DFT results

With DFT-HSE06, we obtain for RbCe2Br7 (Cmmm) a maximum absolute local magnetic moment on Ce (atomic-sphere integration) of 0.99 μB.
Calculations on TaV4Mo5 (P4/mmm) with DFT-r2SCAN yield an average Ta Bader charge of 0.51 e, an average V Bader charge of 0.65 e and an average Mo Bader charge of -0.62 e.
With DFT-r2SCAN, we obtain for Ba3In (P63/mmc) a net spin moment of 0.20 μB/atom.
Calculations on C9H5ClN2OS (P-1) with DFT-HSE06 yield a computed min. direct gap of 4.27 eV and a bandgap calculated with spin–orbit coupling (SOC) of 4.27 eV.
Calculations on Ta3Nb4In (P4/mmm) with DFT-r2SCAN yield a g(E_F) of 1.01 per eV per atom.
Experimentally, Mg2SiO4 (Fd-3m) has a shear modulus of 119 GPa (ringwoodite, anhydrous), a density of 3.56 g/cm³ (ringwoodite) and a bulk modulus of 166 GPa (ringwoodite, adiabatic, hydrous with 2.30 wt% H2O, Brillouin). Experimentally, Mg2SiO4 (Pnma) has a Young's modulus of 198 GPa (296 K, from the bulk modulus and Poisson's ratio measured by Chung). Experimentally, Mg2SiO4 (olivine, Pnma) has a Poisson's ratio of 0.24 (single crystal, 298 K, Hill average of single-crystal constants, resonance). With DFT-r2SCAN, we obtain for Mg2SiO4 (Fd-3m) a G-modulus of 129 GPa, a Young modulus of 316 GPa, a lateral contraction ratio ν of 0.23, a theoretical density of 3.57 g/cm^3, a bulk modulus (K) of 191 GPa and a universal anisotropy index A^U of 0.05.
Calculations on KTlCdGeTe4 (I222) with r2SCAN+rVV10 yield a zz component of the Te electric-field-gradient tensor in its principal axis system of 47.5 ×10²¹ V/m² and a η of the EFG at Te of 0.52.
With r2SCAN+rVV10, we obtain for Rb4Cu2SbP (Amm2) a minimum copper–phosphorus bond distance d_min of 2.20 Å, a minimum copper–antimony bond distance d_min of 2.52 Å, a nearest-neighbour spacing d(Rb–Rb) of 3.40 Å and a minimum rubidium–phosphorus bond distance d_min of 3.51 Å.
Calculations on Ba2B10O17 (P-1) with DFT-r2SCAN yield a minimum boron–oxygen bond distance d_min of 1.35 Å and a minimum barium–oxygen bond distance d_min of 2.70 Å.
With DFT-r2SCAN, we obtain for AgGa2VO6 (C2/c) an E_above_hull of 74 meV per atom, a cohesion energy of 4.92 eV/atom and a theoretical density of 4.81 g/cm^3.
Calculations on Sc4Ni2Cu3 (P-3m1) with DFT-r2SCAN yield an unscreened Drude plasma frequency ħω_p of 3.65 eV, an unscreened plasma energy (minimum over polarisation directions) of 3.29 eV, a lowest plasmon excitation energy of 12.95 eV, a Q_LSP (−ε′/ε″) at 633 nm of 0.40, a solar absorptance of an opaque sample of 38 % and a luminous transmittance of a 10 nm thick film of 37 %.
With r2SCAN+rVV10, we obtain for K2RaSnTe4 (I-42m) an energy separation ΔE to the next valence band of 0.20 eV.
With DFT-r2SCAN, we obtain for Fr2TlScF6 (Fm-3m) a formation energy per atom of -3.32 eV/atom.
Calculations on Pt2AuIn (P4/mmm) with DFT-r2SCAN yield an imaginary part of the interband dielectric function at 3 eV of 12 and an imaginary part of the interband dielectric function at 5 eV of 6.6.
With DFT-r2SCAN, we obtain for Ba2Pd5Si4 (Cmce) an average Ba Bader charge of 1.30 e, an average Pd Bader charge of -0.74 e and an average Si Bader charge of 0.27 e.
With DFT-HSE06, we obtain for CaMo2O4 (Pmmn) a computed min. direct gap of 2.82 eV.
With DFT-r2SCAN, we obtain for BaZnSiS4 (Fdd2) a r2SCAN band gap before spin-orbit correction of 3.43 eV.
With DFT-r2SCAN, we obtain for Na4MnNp3N8 (P-1) a net spin moment of 0.38 μB/atom.
Calculations on LaMgAg4 (F-43m) with DFT-r2SCAN yield a volume per atom of 21.2 Å3/atom.
Calculations on KTl2AlF6 (Fm-3m) with DFT-r2SCAN yield a number of 3p electrons per aluminum atom in filled states of 0.5, a band center ε_3p − E_VBM of occupied Al states of -3.55 eV, a number of 2p electrons per fluorine atom in filled states of 5.7 and a band center ε_2p − E_VBM of occupied F states of -2.13 eV.
With DFT-r2SCAN, we obtain for AmOCl (americium oxychloride) (P4/nmm) a real part of the dielectric function at 633 nm of 4.2 and an Im(ε) at 633 nm of 0.15.
With r2SCAN+U, we obtain for MnHPO3 (P21/c) an E_above_hull of 0.0 meV per atom and a theoretical density of 3.15 g/cm^3.
Calculations on HfAs2O7 (hafnium pyroarsenate) (P21/c) with DFT-HSE06 yield a computed band gap E_g of 6.25 eV.
With DFT-r2SCAN, we obtain for TiCu6Zn5 (Cmmm) a zz component of the Ti electric-field-gradient tensor in its principal axis system of -1.72 ×10²¹ V/m², a η of the EFG at Ti of 0.52, a Ti quadrupolar coupling constant C_Q (absolute value) of 10.2 MHz and a frequency of the uppermost Ti NQR line of 2.13 MHz.
With DFT-r2SCAN, we obtain for RbCu3O2 (P-3m1) a minimum copper–oxygen bond distance d_min of 1.83 Å and a minimum rubidium–oxygen bond distance d_min of 3.29 Å.
With DFT-r2SCAN, we obtain for BaPtSn3 (I4mm) a worst-axis ρ_0λ of 25.6 ×10⁻¹⁶ Ω m².
Calculations on Na3Sr3BiSb2 (P-62m) with r2SCAN+rVV10 yield an energy separation ΔE to the next valence band of 0.14 eV.
With DFT-HSE06, we obtain for CrNb2Se2S4 (Pm) a computed band gap E_g of 0.00 eV.
Calculations on ZrIr3B2 (P6/mmm) with DFT-r2SCAN yield a computed band gap E_g of 0.00 eV.
Calculations on RbMnSn2Cl8 (P-1) with r2SCAN+U+rVV10 yield an electron DOS mass m_de of 2.4 m_e, an effective density of states for electrons at T = 300 K of 9.6e+19 cm⁻³, a separation between the lowest conduction band and the next one of the same spin of 2.93 eV, a separation between the spin-up and spin-down conduction band minima of 2.32 eV, a hole eff. mass of 1.5 m_e and a density of states effective mass of holes of 1.4 m_e.
Calculations on Sr2IrPt3Ga4 (P-4m2) with DFT-r2SCAN yield a hyperbolic window width of 0.00 eV and an average interband ε₂ between 800 and 2500 nm of 45.
With DFT-r2SCAN, we obtain for YbPd2Si (Pnma) an imaginary part of the interband dielectric function at 0.5 eV of 67, an imaginary part of the interband dielectric function at 0.75 eV of 41, an imaginary part of the interband dielectric function at 1 eV of 31, an imaginary part of the interband dielectric function at 1.25 eV of 24, an imaginary part of the interband dielectric function at 1.5 eV of 20 and an imaginary part of the interband dielectric function at 2 eV of 17.